Computed values

Ba3CaS4 (P4/mmm) | PET-OMat-S (machine-learned potential) | elastic modulus C44: 19.52 GPa | Poisson's ratio from the Hill-averaged bulk and shear moduli: 0.251 | speed of sound (longitudinal, polycrystalline): 4.483 km/s | polycrystalline shear wave velocity: 2.586 km/s | Debye temperature from elastic wave velocities: 270.9 K
KZn4As3 (P4/mmm) | PET-OMat-S (machine-learned potential) | elastic modulus C44: 5.84 GPa | Poisson's ratio from the Hill-averaged bulk and shear moduli: 0.304 | speed of sound (longitudinal, polycrystalline): 3.052 km/s | polycrystalline shear wave velocity: 1.620 km/s | Debye temperature from elastic wave velocities: 190.3 K
Mn8Co10NiPd (I4/mmm), ε_biax = +2.4% in the (001) plane | GGA-PBEsol | atomic volume: 11.4 Å^3/atom
MgAl2SiO6 (R-3) | r²SCAN | density: 3.782 g/cm³ | average distance from each atom to its closest neighbor: 1.829 Å | lattice parameter along the a axis: 4.874 Å | c: 12.96 Å | average distance from the Al site to its 3 nearest neighbors: 1.831 Å
Mn3CoPtNi (P4mm) | GGA-PBEsol | density: 10.47 g/cm³ | average distance from each atom to its closest neighbor: 2.511 Å | lattice parameter along the a axis: 2.927 Å | c: 8.840 Å | average distance from the Mn site to its 12 nearest neighbors: 2.654 Å
SnCu2Zn3O6 (P31m) | r²SCAN | ΔH_f: -1.21 eV/atom
Y2HfTaZn12 (P-6m2) | GGA-PBEsol | density of states within about 0.4 eV of the Fermi energy: 0.409 states/eV per atom
Co2PtPd (P4/mmm) | SevenNet-l3i5 (machine-learned potential) | frequency of the lowest Γ-point optical mode (negative values denote imaginary frequencies): 52.32 1/cm
GeCl2F2 (Fdd2) | r2SCAN+D3(BJ) | density: 2.594 g/cm³ | average distance from each atom to its closest neighbor: 1.865 Å | unit-cell edge length b: 14.60 Å | c: 6.221 Å | average distance from the Ge site to its 2 nearest neighbors: 1.718 Å
ZrTaSnS6 (Cm), -1% biaxial strain in the (001) plane | LDA | density of states within about 0.2 eV of the Fermi energy: 0.250 states/eV per atom
HfVPt2Se8 (P2/m), spins alternating (001) planes | r2SCAN+D3(BJ) | atomic volume: 22.2 Å^3/atom
RbKS5 (Cm), lattice parameters set to RbKSe5 values | vdW-DF-C09 | electron effective mass m*: 1.81 m₀
BaCaCo2O8 (C2), lattice parameters set to BaCaIr2O8 values | GGA-PBEsol | density of states within about 0.4 eV of the Fermi energy: 0.814 states/eV per atom | spin polarization ratio near the Fermi energy: -0.40 % | max. atomic spin moment m_s: 1.199 μ_B
ZrS2 (R-3m) | r2SCAN+D3(BJ) | bulk modulus B: 37 GPa [measured: ZrS2 (P-3m1): bulk modulus = 32.7 GPa (powder, synchrotron XRD without pressure medium)]
HoCoC (P42/mmc), external pressure of 2.5 GPa | GGA-PBEsol | lattice parameter along the a axis: 3.560 Å | c: 6.705 Å | density: 9.221 g/cm³ | average distance from each atom to its closest neighbor: 2.002 Å | shortest Co nearest-neighbour distance: 1.780 Å | first-shell Co bond distance (max.): 1.780 Å
L12 CrPd3 (Pm-3m) | HSE | density of states within about 0.4 eV of the Fermi energy: 0.682 states/eV per atom | spin polarization ratio near the Fermi energy: -19.45 % | max. atomic spin moment m_s: 3.780 μ_B